First-principles data

Within PBEsol, monoclinic Pd2Cu2Sn (C2/m) is found to have an enthalpy of formation of -0.28 eV/atom.
Within MACE-MPA-0 (machine-learned potential), W3Co3Al2 (R32) is found to have an enthalpy of formation of -0.02 eV/atom.
trigonal V3MoAl2C2 (P3m1) was studied in PET-OMat-S (machine-learned potential), where its enthalpy of formation equals -0.47 eV/atom.
Within r2SCAN+rVV10, monoclinic BaSr2Cd3O6 (C2) is found to have an enthalpy of formation of -2.05 eV/atom.
Within SCAN+rVV10, trigonal Ni2PdCuSn4 (P-3m1) (remark: doubtful: it includes the strain energy of another functional's geometry) is found to have an enthalpy of formation of -0.26 eV/atom.
rhombohedral LiIr2CuO6 (R3) was studied in MACE-MPA-0 (machine-learned potential), where its enthalpy of formation equals -0.99 eV/atom.
rhombohedral Mg2Ni3As (R-3m) was studied in r2SCAN, where its enthalpy of formation equals -0.38 eV/atom.
Within r2SCAN, cubic Ba3SiO (Pm-3m) is found to have an enthalpy of formation of -1.38 eV/atom.
Within r2SCAN+rVV10, cubic MoCr4Zn (F-43m) is found to have an enthalpy of formation of 0.29 eV/atom.
Within LDA, tetragonal Cs2CuCl3Br (I4mm) is found to have an enthalpy of formation of -1.70 eV/atom.
Co8Ag (I4/mmm) was studied in mBEEF (remark: doubtful: it includes the strain energy of another functional's geometry), where its enthalpy of formation equals 0.08 eV/atom.
Within LDA, trigonal VSn2PtTe8 (P-3m1) (remark: doubtful: it includes the strain energy of another functional's geometry) is found to have an enthalpy of formation of -0.17 eV/atom.
Within r2SCAN, orthorhombic In4PAsSb2 (Aem2) is found to have an enthalpy of formation of -0.29 eV/atom.
Within LDA, tetragonal RhNi6Au (P4/mmm) (remark: doubtful: it includes the strain energy of another functional's geometry) is found to have an enthalpy of formation of 0.08 eV/atom.
rhombohedral InGa6Sb7 (R3) was studied in SevenNet-0+D3(BJ) (machine-learned potential), where its enthalpy of formation equals -0.08 eV/atom.
tetragonal EuAuP (I-4m2) was studied in r2SCAN, where its enthalpy of formation equals -1.01 eV/atom.
Within HSE06, trigonal Hf2Sn2SSe7 (P3m1) (remark: doubtful: it includes the strain energy of another functional's geometry) is found to have an enthalpy of formation of -0.98 eV/atom.
hexagonal Sc4SnC2Se (P-6m2) was studied in RPA@r2SCAN, where its enthalpy of formation equals -1.08 eV/atom.
rhombohedral Sc3Ag3MnSe8 (R-3m) was studied in PET-OMat-S (machine-learned potential), where its enthalpy of formation equals -0.90 eV/atom.
orthorhombic NiPtCuAl3 (Pmm2) was studied in BEEF-vdW, where its enthalpy of formation equals -0.24 eV/atom.
cubic NiLiAs (F-43m) was studied in WC, where its enthalpy of formation equals -0.36 eV/atom.
orthorhombic Y2FeNiGe4 (Amm2) was studied in r2SCAN, where its enthalpy of formation equals -0.57 eV/atom.
Fe3Al (Fm-3m) was studied in RPA@PBEsol (remark: doubtful: it includes the strain energy of another functional's geometry), where its enthalpy of formation equals -0.15 eV/atom. Experimentally, it has a formation enthalpy of -78 kJ/mol, or -0.202 eV/atom (assessed experimental data).
Within PBEsol, Ga6AlSb3As4 (Imm2) is found to have an enthalpy of formation of -0.22 eV/atom.